{"formula": "hexagonal Ge1 Ru1 Sc1", "sg": "P-62m", "case": "-3.6% biaxial strain in the (0001) plane", "measured": "unstrained Ge1 Ru1 Sc1 (P-62m): a = 6.948 Å (Guinier powder X-ray diffraction)", "xc": "r²SCAN", "cell parameter a [Å]": 6.712, "c [Å]": 3.626, "density [g/cm3]": 7.700, "avg. NN distance rNN [Å]": 2.575, "minimum first-shell coordination distance d_min of Sc [Å]": 2.724, "longest Sc bond length in the first coordination shell [Å]": 3.002}
{"formula": "rhombohedral Al1 In1 O6 Zn3", "sg": "R3m", "xc": "PBEsol", "cell parameter a [Å]": 3.253, "c [Å]": 41.37, "density [g/cm3]": 5.700, "avg. NN distance rNN [Å]": 1.953, "minimum first-shell coordination distance d_min of Zn [Å]": 1.955, "longest Zn bond length in the first coordination shell [Å]": 1.987}
{"formula": "orthorhombic Co5 Ge2 Ni3 Si2", "sg": "Pmm2", "xc": "PBE", "cell parameter a [Å]": 3.947, "unit-cell edge length b [Å]": 4.987, "c [Å]": 6.868, "density [g/cm3]": 8.256, "avg. NN distance rNN [Å]": 2.333}
{"formula": "trigonal Ge1 Si5", "sg": "P3m1", "case": "+2.25% biaxial strain in the (0001) plane", "xc": "PBEsol", "cell parameter a [Å]": 3.955, "c [Å]": 9.381, "density [g/cm3]": 2.784, "avg. NN distance rNN [Å]": 2.370, "minimum first-shell coordination distance d_min of Ge [Å]": 2.405, "longest Ge bond length in the first coordination shell [Å]": 2.416}
{"formula": "orthorhombic O2 Sn1 Zn1", "sg": "Imma", "case": "at 6 GPa", "xc": "r²SCAN", "cell parameter a [Å]": 5.367, "unit-cell edge length b [Å]": 5.482, "c [Å]": 8.036, "density [g/cm3]": 6.071, "avg. NN distance rNN [Å]": 2.041, "minimum first-shell coordination distance d_min of Sn [Å]": 2.179}
{"formula": "orthorhombic Co2 Ni5", "sg": "Immm", "case": "+2% uniaxial strain along [100]", "xc": "PBEsol", "cell parameter a [Å]": 2.490, "unit-cell edge length b [Å]": 3.423, "c [Å]": 17.16, "density [g/cm3]": 9.340, "avg. NN distance rNN [Å]": 2.438, "minimum first-shell coordination distance d_min of Ni [Å]": 2.430}
{"formula": "rhombohedral ordered Cd0.5Zn0.5O", "sg": "R3m", "case": "-1% biaxial strain in the (11-20) plane", "xc": "PBE", "cell parameter a [Å]": 3.412, "c [Å]": 17.05, "density [g/cm3]": 6.014, "avg. NN distance rNN [Å]": 2.041, "minimum first-shell coordination distance d_min of Cd [Å]": 2.184, "longest Cd bond length in the first coordination shell [Å]": 2.219}
{"formula": "triclinic Ge1 Hf1 O8 Zr2", "sg": "P1", "case": "+0.75% uniaxial strain along [100]", "xc": "PBE", "cell parameter a [Å]": 5.112, "unit-cell edge length b [Å]": 5.105, "c [Å]": 5.389, "density [g/cm3]": 6.705, "avg. NN distance rNN [Å]": 1.965, "minimum first-shell coordination distance d_min of Ge [Å]": 1.831}
{"formula": "rhombohedral N6 Nb5 Zr1", "sg": "R32", "xc": "r²SCAN", "cell parameter a [Å]": 5.200, "c [Å]": 16.70, "density [g/cm3]": 8.149, "avg. NN distance rNN [Å]": 2.200}
{"formula": "hexagonal Mo1 Ru1", "sg": "P-6m2", "xc": "r²SCAN", "cell parameter a [Å]": 2.753, "c [Å]": 4.425, "density [g/cm3]": 11.26, "avg. NN distance rNN [Å]": 2.724, "minimum first-shell coordination distance d_min of Ru [Å]": 2.724, "longest Ru bond length in the first coordination shell [Å]": 2.753}
{"formula": "orthorhombic Fe1 Sb2", "sg": "Pnnm", "case": "started as Pnnm", "measured": "a = 5.833, b = 6.538, c = 3.197 Å (diffraction, on the paper's own axes), density 8.27 g/cm³ (marcasite, from X-ray cell)", "xc": "PBEsol", "cell parameter a [Å]": 5.774, "unit-cell edge length b [Å]": 6.429, "c [Å]": 3.119, "density [g/cm3]": 8.589, "avg. NN distance rNN [Å]": 2.525, "shortest interatomic distance involving Fe [Å]": 2.525}
{"formula": "trigonal Al4 Ga1 In1 Sb6", "sg": "P3m1", "case": "+1.6% biaxial strain in the (0001) plane", "xc": "PBE", "cell parameter a [Å]": 4.523, "c [Å]": 21.62, "density [g/cm3]": 4.435, "avg. NN distance rNN [Å]": 2.711, "minimum first-shell coordination distance d_min of Sb [Å]": 2.686, "longest Sb bond length in the first coordination shell [Å]": 2.863}
{"formula": "tetragonal Ag2 As1 F1 In2", "sg": "P4mm", "case": "at 10 GPa", "xc": "LDA", "cell parameter a [Å]": 3.955, "c [Å]": 6.497, "density [g/cm3]": 8.814, "avg. NN distance rNN [Å]": 2.443, "mean distance between the As site and its first-shell neighbors [Å]": 2.411}
{"formula": "Au2P3", "sg": "C2/m", "measured": "a = 5.863, b = 14.439, c = 4.674 Å (X-ray diffraction, on the paper's own axes)", "xc": "PBEsol", "cell parameter a [Å]": 5.856, "unit-cell edge length b [Å]": 14.53, "c [Å]": 4.678, "density [g/cm3]": 8.619, "avg. NN distance rNN [Å]": 2.262, "∠(a, c) of the conventional cell [degrees]": 109.5}
{"formula": "Mo1 Te2", "case": "2D sheet", "xc": "PBE", "cell parameter a [Å]": 3.452, "unit-cell edge length b [Å]": 6.361, "avg. NN distance rNN [Å]": 2.741, "geometric thickness (center to center of the outermost atoms) [Å]": 4.128, "minimum first-shell coordination distance d_min of Mo [Å]": 2.700, "longest Mo bond length in the first coordination shell [Å]": 2.889}
{"formula": "rhombohedral ordered RuGe0.75Sn0.25", "sg": "R3", "xc": "PBEsol", "cell parameter a [Å]": 6.875, "c [Å]": 8.684, "density [g/cm3]": 10.38, "avg. NN distance rNN [Å]": 2.493, "minimum first-shell coordination distance d_min of Ge [Å]": 2.477, "longest Ge bond length in the first coordination shell [Å]": 3.113}